Simulation summary

formula	space group	system	functional	remark	result	measured
PbSrF2I2	R-3m	on the lattice of BaSrF2I2	PBE+D3	-	computed bandgap 2.90 eV	-
SiSn	Pmma	-	GGA-PBEsol	-	ΔEf 0.33 eV atom⁻¹	-
hexagonal barium metatitanate	P6_3/mmc	-1% biaxial strain in the (0001) plane	MACE-MPA-0 (machine-learned potential)	-	cell volume per atom 13.4 Å3/atom	unstrained BaTiO3 (P63/mmc): volume = 13.21 Å³/atom (296 K, diffraction)
Sn3GeSi2N8	Pm	+2% uniaxial strain along [001], other dimensions held	HSE06@PBE	-	computed bandgap 2.12 eV	-
PbSiP2	R3m	-	HSE06@PBE	-	computed bandgap 0.68 eV	-
MgSr	Pm-3m	on the lattice of SrCd	SevenNet-l3i5 (machine-learned potential)	without LO-TO splitting	maximum zone-center phonon frequency (no LO-TO splitting) 154 cm^-1	-
RuCoNi2Al5	Pmm2	at 16 GPa	RPBE	doubtful	net spin moment 0.15 Bohr magnetons per atom	-
PdCo3	Imm2	no spin	GGA-PBE	-	computed bandgap 0.00 eV	-